Calculated properties

SevenNet-0 (machine-learned potential) gives Ag2TaNbO6 (R3) a lowest optical phonon at the zone centre (negative if imaginary) of 48.99 cm⁻¹.
PBE0@PBE predicts that hexagonal CdTe (+1% isotropic strain within the (0001) plane) has a calculated band gap of 2.17 eV. Measurements on CdTe (P63mc) find a band gap of 1.47 eV (film, UV-Vis absorption).
PBE predicts that GaIn2Sb3 (Cm) has a lowest optical phonon at the zone centre (negative if imaginary) of 29.56 cm⁻¹.
PBEsol gives tetragonal perovskite TaSrNO2 (+4.5% isotropic strain within the (100) plane) a volume of 13.6 Å³ per atom.
LDA gives FePt2Ni9 (P4/mmm) (+1% uniaxial strain along [001]) a density of states within about 0.4 eV of the Fermi level of 1.402 states/eV per atom, a spin polarisation near the Fermi level of -45.96 % and a largest spin moment on one atom of 2.805 μB.
LDA predicts that SnIn3Ag3Sb (Pm) (+2.4% isotropic strain within the (010) plane) has a volume of 22.9 Å³ per atom.
PBE predicts that PtRu3GeSi3 (Pm) has an energy of formation of -0.53 eV per atom.
MACE-MPA-0 (machine-learned potential) predicts that RuNi (P4/mmm) (lattice fixed to that of NiFe) has a bulk modulus of 495 GPa.